{"formula": "tetragonal ZrO2", "xc": "GW (G0W0 from PBE)", "theoretical bandgap energy [eV]": 5.53, "expt.": "band gap = 5.8 eV (tetragonal)"}
{"formula": "hexagonal ScPbPI2", "sg": "P-6m2, No. 187", "xc": "r2SCAN+rVV10", "volume per atom [Å3/atom]": 39.3}
{"formula": "α-B", "case": "(10-10) plane strained biaxially by -0.8%", "xc": "LDA", "effective mass of electrons [mₑ]": 2.05, "expt.": "unstrained B (β-rhombohedral, R-3m): electron mass = 4.5 m_e"}
{"formula": "bcc Co", "xc": "PBE", "net magnetization [μB/atom]": 1.75, "expt.": "saturation moment per atom = 1.41 μB (bcc)"}
{"formula": "trigonal Ti2HfCN2", "sg": "P3m1, No. 156", "xc": "r2SCAN", "near-Fermi-level density of states (DOS, window half-width ≈ 0.2 eV) [states/eV per atom]": 0.351}
{"formula": "MnBr2", "sg": "P-3m1", "xc": "vdW-DF2", "remark": "not the ground state", "lowest ω_opt(Γ) (< 0 if imaginary) [cm⁻¹]": 82.67}
{"formula": "cubic CsRbPtI6", "sg": "F-43m, No. 216", "case": "(111) plane strained biaxially by -1.6%", "xc": "r2SCAN", "remark": "doubtful", "direction-averaged hole mass m_h (harmonic mean) [mₑ]": 0.838}
{"formula": "MgLu2TiO6", "sg": "P4/mmm", "xc": "PBE", "direction-averaged hole mass m_h (harmonic mean) [mₑ]": 1.239}
{"formula": "MgZnO2", "sg": "P-6m2", "case": "-1% biaxial strain in the (10-10) plane", "xc": "HSE06@PBE", "theoretical smallest direct gap [eV]": 3.851, "expt.": "MgZnO2 (alloy, P63mc): band gap = 4.5 eV (film)"}
{"formula": "tetragonal RbLiCuBr4", "sg": "I-4m2, No. 119", "xc": "PET-OMat-S (machine-learned potential)", "G_VRH [GPa]": 5.44, "Young's modulus (Voigt–Reuss–Hill average) [GPa]": 14.23, "elastic stiffness constant C11 [GPa]": 34.31, "elastic stiffness constant C12 [GPa]": 21.81, "elastic stiffness constant C13 [GPa]": 4.25, "elastic stiffness constant C33 [GPa]": 10.34}
{"formula": "tetragonal Cs3BrI2", "sg": "I4/mmm, No. 139", "xc": "PBEsol", "volume per atom [Å3/atom]": 53.0}
{"formula": "Hf3Si3N8", "sg": "P-6", "xc": "WC", "remark": "doubtful: it includes the strain energy of another functional's geometry", "E_form [eV/atom]": -1.24}
{"formula": "Zn3Ga2O6", "sg": "R3m", "xc": "PBEsol", "theoretical bandgap energy [eV]": 0.94}
{"formula": "trigonal Pt5SSe6Te3", "sg": "P3m1, No. 156", "case": "(0001) plane strained biaxially by -0.5%", "xc": "r2SCAN+D3(BJ)", "cell length a [angstrom]": 3.789, "theoretical density [g/cm³]": 9.410, "mean nearest-neighbor separation [angstrom]": 2.551, "shortest Pt nearest-neighbour distance [angstrom]": 2.463, "distance from Pt to its farthest first-shell neighbor [angstrom]": 2.655, "lattice strain perpendicular to the (0001) planes [%]": 1.369}
{"formula": "hexagonal ScTlS2", "sg": "P6_3/mmc, No. 194", "case": "(10-10) plane strained biaxially by -1%", "xc": "r2SCAN", "remark": "without LO-TO splitting", "maximum zone-center phonon frequency (no LO-TO splitting) [cm⁻¹]": 370}
{"formula": "orthorhombic Sr2ZrTiO6", "sg": "Amm2, No. 38", "case": "starting from the Amm2 structure", "xc": "rigid-ion Morse (force field)", "remark": "doubtful", "volume per atom [Å3/atom]": 13.3}
{"formula": "orthorhombic Zr2GeSiO8", "sg": "Pmmm, No. 47", "xc": "rigid-ion Morse (force field)", "volume per atom [Å3/atom]": 11.0}
{"formula": "rhombohedral PbNb2O6", "sg": "R3, No. 146", "case": "(0001) plane strained biaxially by -0.5%", "xc": "r2SCAN", "effective mass of electrons [mₑ]": 4.48}
{"formula": "beta-MoSi2", "sg": "P6_222, No. 180", "xc": "LDA", "E_form [eV/atom]": -0.56, "expt.": "MoSi2 (I4/mmm): formation enthalpy = -131.4 kJ/mol, or -0.454 eV/atom (298 K)"}
{"formula": "cubic FeAg3", "sg": "Pm-3m, No. 221", "case": "lattice parameters set to AlAg3 values", "xc": "LDA", "near-Fermi-level density of states (DOS, window half-width ≈ 0.2 eV) [states/eV per atom]": 1.897, "average Fermi velocity [10⁵ m/s]": 1.793, "spin polarization ratio near the Fermi energy [%]": -81.60, "maximum spin magnetic moment on a single atom [μB]": 3.045}
{"formula": "hexagonal Co3Au3Sn2", "sg": "P-6m2, No. 187", "case": "(0001) plane strained biaxially by +3%", "xc": "PBEsol", "theoretical bandgap energy [eV]": 0.00}
{"formula": "PbCl2", "case": "free-standing 2D crystal", "xc": "PBE", "average in-plane Young's modulus of the sheet [N/m]": 16.24}
{"formula": "zircon-type CaCrO4", "xc": "mBJ", "effective mass of electrons [mₑ]": 2.31}
{"formula": "monoclinic Ta3Zr2NbN3", "sg": "Cm, No. 8", "case": "(001) plane strained biaxially by +1%", "xc": "r2SCAN", "cell length a [angstrom]": 5.465, "b lattice parameter [angstrom]": 9.415, "lattice constant c [angstrom]": 4.997, "theoretical density [g/cm³]": 11.11, "mean nearest-neighbor separation [angstrom]": 2.183, "shortest Nb nearest-neighbour distance [angstrom]": 2.213}
{"formula": "orthorhombic Hg7SSe6", "sg": "Imm2, No. 44", "xc": "Stillinger-Weber (force field)", "remark": "without LO-TO splitting", "maximum zone-center phonon frequency (no LO-TO splitting) [cm⁻¹]": 333}
{"formula": "tetragonal PbAl2Te4", "sg": "I422, No. 97", "xc": "SCAN", "remark": "without LO-TO splitting", "maximum zone-center phonon frequency (no LO-TO splitting) [cm⁻¹]": 348}
{"formula": "cubic perovskite CsCdCl3", "xc": "r2SCAN+rVV10", "bulk modulus [GPa]": 39}
{"formula": "α-Zr", "sg": "P6_3/mmc, No. 194", "case": "(10-10) plane strained biaxially by +3%", "xc": "PBE", "lattice constant c [angstrom]": 5.329, "theoretical density [g/cm³]": 6.301, "mean nearest-neighbor separation [angstrom]": 3.185, "shortest Zr nearest-neighbour distance [angstrom]": 3.185, "distance from Zr to its farthest first-shell neighbor [angstrom]": 3.319, "lattice strain perpendicular to the (10-10) planes [%]": -2.604, "expt.": "unstrained Zr (hcp, P63/mmc): a = 3.23, c = 5.14 Å (298 K); unstrained Zr (hexagonal, P63/mmc): density = 6.506 g/cm³ (293 K)"}
{"formula": "rhombohedral CoAg2Al2", "sg": "R-3m, No. 166", "case": "magnetic moments reversed on every other (11-20) plane", "xc": "LAK", "net magnetization [μB/atom]": 0.00}
{"formula": "WSSe", "sg": "P-6m2", "case": "+3% biaxial strain in the (0001) plane", "xc": "GFN1-xTB (tight binding)", "strain energy E_s [meV per atom]": 20.86, "average in-plane stress (tensile positive) [GPa]": 5.933}
{"formula": "rhombohedral Mg2SnGeO6", "sg": "R3, No. 146", "xc": "MACE-MPA-0 (machine-learned potential)", "elastic stiffness constant C44 [GPa]": 69.00, "VRH Poisson's ratio": 0.272, "longitudinal sound velocity v_l (polycrystalline) [km/s]": 7.092, "S-wave velocity of the polycrystalline material [km/s]": 3.968, "Θ_D (elastic) [K]": 593.0}
{"formula": "ZnSnO2", "sg": "P4mm", "xc": "LDA", "volume per atom [Å3/atom]": 15.8}